Computed values

IrIn₂ in C2/m, No. 12, under biaxial strain of +3% in the (001) plane
functional: MACE-MPA-0 (machine-learned potential)
volume per atom: 21.4 Å3/atom

NbIrNiAl in F4̄3m, No. 216
functional: PET-OMat-S (machine-learned potential)
enthalpy of formation: -0.53 eV atom⁻¹

ordered Mg₀.₅Zn₀.₅KF₃ in Fm3̄m, No. 225
functional: PET-MAD-S 1.6 (machine-learned potential)
volume per atom: 12.9 Å3/atom

wurtzite beryllium selenide
functional: PBEsol on HSE06 bands with spin–orbit coupling
remark: doubtful
hole mobility perpendicular to the strained plane at 300 K: 389.9 cm2/V·s

fct iron platinum, external pressure of 3 GPa
functional: r2SCAN+SOC
net magnetic moment μ: 1.76 μ_B/atom
measured: FePt (P4/mmm) at ambient pressure: net moment = 1.7 μB/atom

TlInPBi in Cc, No. 9
functional: DFT-r2SCAN
ω_max(Γ) of the simulation cell: 298.2 cm-1
E_mix (ref. In₂PBi and Tl₂PBi, both I4̄2d): 3.07 meV/atom

GaTaO₄ (gallium orthotantalate) in Cmmm, No. 65
functional: SG4
reciprocal of the direction-averaged inverse hole effective mass: 1.769 m₀
shear modulus (VRH average): 99.95 GPa
Young's modulus E in the Hill approximation: 257.7 GPa
Poisson's ratio (Hill): 0.289
polycrystalline longitudinal elastic wave velocity vl: 6.506 km/s

HfTaNbAu in F-43m
functional: rSCAN
calculated band gap: 0.00 eV

AgCNS in Pnnm, No. 58
functional: DFT-PBEsol
softest optical mode frequency at q = 0 (negative if unstable): 19.34 cm-1

PdCd in Pmma
functional: vdW-DF3-opt1
volume per atom: 16.7 Å3/atom
measured: PdCd (P4/mmm): volume = 16.64 Å³/atom (diffraction)

LaNiSb in P63/mmc
functional: PET-OMat-S (machine-learned potential)
enthalpy of formation: -0.88 eV atom⁻¹

Ba₂VS₂Se₂ in I4/mmm, No. 139
functional: DFT-HSE06
net magnetic moment μ: 0.14 μ_B/atom